Crystal & Space group & Case & Functional & Remark & Highest zone-center phonon [cm⁻¹] & experiment \\
\hline
orthorhombic Ru1 S2 & Pnnm & - & DFT (PBE) & without LO-TO splitting & 462 & - \\
rocksalt ZnTe & - & - & WC & without LO-TO splitting & 105 & ZnTe (F-43m): highest zone-centre phonon 176.8 cm⁻¹ (inelastic neutron scattering at room temperature) \\
CaAl2Si2 & P-3m1 & +2% biaxial strain in the (0001) plane & DFT (PBE) & without LO-TO splitting & 351 & - \\
tetragonal ordered MgZr$_{0.5}$Ti$_{0.5}$O$_{3}$ & P4/mmm & at 5 GPa & CHGNet 0.3.0 (machine-learned potential) & without LO-TO splitting & 947 & - \\
trigonal ordered Mg$_{0.5}$Zn$_{0.5}$Se & P3m1 & - & PET-MAD-S 1.6 (machine-learned potential) & without LO-TO splitting & 294 & - \\
cubic ordered Sn$_{0.5}$Ge$_{0.5}$ & F$\bar{4}$3m & - & DFT (PBE) & without LO-TO splitting & 217 & - \\
rhombohedral ordered In$_{0.5}$Ga$_{0.5}$Se$_{0.5}$Te$_{0.5}$ & R3m & +1.5% biaxial strain in the (0001) plane & PET-OMAD-S+D3(BJ) (machine-learned potential) & without LO-TO splitting & 244 & - \\
S2 Ta1 & - & nanosheet & DFT (r2SCAN) & without LO-TO splitting & 375 & - \\